β-Sn$_3$N$_4$, O substitutional on N (site 2 of 2), 1 in 16 / GGA-PBEsol / lattice constant a: 8.839 Å / lattice constant c: 3.459 Å / mean distance from the doped site to its 3 nearest neighbours: 2.091 Å / change in volume per atom: 0.865 %
ST12 Ge, neutral Cu interstitial defect, 24-atom cell, from the pure elements / r²SCAN (remark: doubtful: it includes the strain energy of another functional's geometry) / formation energy: 0.88 eV
HfZr$_2$CN$_2$ (10-10) surface in P-3m1, 5.6 Å film / r²SCAN / work function: 3.54 eV
ZrP$_2$ in Pnma / MACE-MPA-0 (machine-learned potential) / formation energy: -0.94 eV per atom
Ti4NbN5 in R-3m, neutral Nb-on-Ti antisite (site 2 of 2), 40-atom cell / GGA-PBEsol / mean outward shift of the defect site's first shell of neighbours: 0.041 Å / largest shift of a host atom: 0.075 Å
LaScO$_3$ in P2$_1$/m / MACE-MPA-0 (machine-learned potential) / volume: 16.3 Å³ per atom [observed: LaScO3 (Pnma): volume = 13.31 Å³/atom (diffraction)]
TiSnSe$_4$ in P2/m, 2D form, 1 layer / LDA (remark: doubtful: it includes the strain energy of another functional's geometry) / formation energy: -0.61 eV per atom
RuIr (11-20) surface in P-6m2, 6.8 Å film / GGA-PBE / work function: 4.70 eV
PtPd$_3$Ni$_2$Si$_3$ in Amm2 / GGA-PBEsol / lowest optical phonon at the zone centre (negative if imaginary): 83.07 cm⁻¹
GeSb2Se4 in R-3m, neutral Sb interstitial, 28-atom cell, from the pure elements / GGA-PBE (remark: doubtful: it includes the strain energy of another functional's geometry) / formation energy: 2.51 eV
InBP$_2$ in P3m1 / GGA-PBEsol / bulk modulus: 88 GPa
cubic RbBH$_4$ (001) surface in F-43m, 7.0 Å film / PBE+D3 / theoretical band gap: 5.59 eV
CoNi$_3$Si$_8$ in C2/m, neutral Si vacancy (site 2 of 4), 36-atom cell / GGA-PBE / mean outward shift of the defect site's first shell of neighbours: 0.051 Å / largest shift of a host atom: 0.082 Å
ferroelectric LiNbO$_3$ (11-20) surface in R3c, 7.7 Å film / GGA-PBEsol / mean distance to the nearest neighbour: 1.883 Å / distance between the film's outermost nuclei: 7.951 Å / shortest distance between two atoms: 1.759 Å
NaLuS2 in R-3m, Cd substituting for Na, 1 in 7 / r²SCAN (remark: doubtful) / lattice constant c: 19.92 Å
MoWSi$_4$ in Cmmm / GGA-PBEsol / energy of mixing from WSi2 and MoSi2 in the I4/mmm structure: -1.566 meV/atom / Poisson's ratio (Hill average): 0.165 / longitudinal speed of sound in a polycrystal: 7.739 km/s / transverse speed of sound in a polycrystal: 4.902 km/s / elastic Debye temperature: 676.9 K
zinc-blende SnC in F-43m, (110) surface, 5.3 Å film, hydrogen-capped / HSE06@PBE / ionization potential: 5.15 eV
MgCdSe$_2$ (110) surface in I-42d, 12.7 Å film / PBE0@PBE / theoretical band gap: 3.47 eV
BiSb$_3$Se$_3$Te$_3$ in Cm, neutral Sb vacancy (site 1 of 3), 30-atom cell / PBE+D3(BJ) / mean outward shift of the defect site's first shell of neighbours: -0.066 Å / largest shift of a host atom: 0.167 Å
tetragonal AgGaS$_2$ (110) surface, 6.0 Å film / LDA / ionization potential: 6.13 eV
antifluorite Na$_2$Se (110) surface, 9.7 Å film / LDA / surface energy: 0.45 J/m²
Al$_2$CoCu in P4/mmm / BLYP / density of states within about 0.4 eV of the Fermi level: 0.467 states/eV per atom
Li$_2$CuO$_2$ (010) surface in Immm, 3.7 Å film / GGA-PBE / ionization potential: 3.20 eV
BiTeCl in P6$_3$mc, 2D form, 1 layer / HSEsol / theoretical smallest direct gap: 2.448 eV [observed: BiTeCl (P63mc): band gap = 0.77 eV (an absorption edge that doping may raise slightly, at 5 K, by infrared transmission, on thin flakes)]